HgZn2Te3 (No. 44) | DFT-HSE06 | volume 30.9 Å^3/atom
A15 Mo3Ga | DFT-r2SCAN | volume 15.1 Å^3/atom; vs experiment: volume = 15.05 Å³/atom (35 K, diffraction)
BaPdGa6 (No. 123) | DFT-r2SCAN | volume 20.2 Å^3/atom
Li3Hf2V3O10 (No. 2) | r2SCAN+U | volume 11.3 Å^3/atom
Ru3SnC (No. 221) | DFT-r2SCAN | volume 13.4 Å^3/atom
Ag2BeSiTe4 (I-4) | DFT-HSE06 | volume 28.1 Å^3/atom
Rb2Na2TiO4 (No. 121) | DFT-r2SCAN | volume 21.1 Å^3/atom
Fe3O4 (No. 63) | r2SCAN+U | volume 9.9 Å^3/atom; vs experiment: Fe3O4 (Fd-3m): volume = 10.58 Å³/atom (diffraction)
Tb5Ga2Bi2 (No. 64) | DFT-PBEsol | volume 26.8 Å^3/atom
La2ZnO4 (Pnma) | r2SCAN+rVV10 | volume 17.0 Å^3/atom
Ba3CuZn3 (No. 44) | DFT-r2SCAN | volume 31.8 Å^3/atom
LaCu6Si2 (No. 123) | DFT-r2SCAN | volume 14.6 Å^3/atom
BaCaAg (No. 14) | DFT-PBEsol | volume 35.7 Å^3/atom
NdPd2Ag3 (No. 44) | DFT-r2SCAN | volume 18.9 Å^3/atom
Na2PbP2O7 (No. 2) | HSE06+D3 | volume 12.8 Å^3/atom; vs experiment: volume = 13.46 Å³/atom (diffraction)
PaSb2 (No. 129) | r2SCAN+rVV10 | volume 27.0 Å^3/atom
Y2ScTe4 (No. 12) | DFT-PBEsol | volume 30.4 Å^3/atom
Sr5Mo2N7 (No. 2) | DFT-r2SCAN | volume 17.8 Å^3/atom; vs experiment: volume = 17.53 Å³/atom (diffraction)
perovskite NaSbO3 (Pnma) | DFT-r2SCAN | volume 11.3 Å^3/atom; vs experiment: volume = 11.21 Å³/atom (diffraction)
Sr3Ga3N5 (C2/c) | DFT-r2SCAN | volume 15.6 Å^3/atom
SrRh12B6 (No. 166) | DFT-r2SCAN | volume 12.7 Å^3/atom
LaRhGa4Ge2 (No. 123) | DFT-r2SCAN | volume 19.1 Å^3/atom
ScOsSi (No. 189), without spin polarization | DFT-r2SCAN | volume 15.3 Å^3/atom
K2CrOF5 (No. 63) | r2SCAN+U | volume 15.0 Å^3/atom
Rb2K12Se7 (R-3) | DFT-r2SCAN | volume 38.6 Å^3/atom
SrTi(BO3)2 (No. 148) | r2SCAN+rVV10 | volume 11.1 Å^3/atom
CsAu3Se2 (No. 164) | rev-vdW-DF2 | volume 30.1 Å^3/atom; vs experiment: volume = 29.64 Å³/atom (diffraction)
Li2Ni3F8 (No. 12) | r2SCAN+U | volume 11.1 Å^3/atom
TlSrBr3 (No. 63) | rev-vdW-DF2 | volume 35.1 Å^3/atom
L21 Ni2ZrAl | DFT-r2SCAN | volume 14.1 Å^3/atom
Ho2CCl2 (No. 166) | HSE06+D3 | volume 20.5 Å^3/atom
Be2SeS (No. 115) | r2SCAN+rVV10 | volume 15.7 Å^3/atom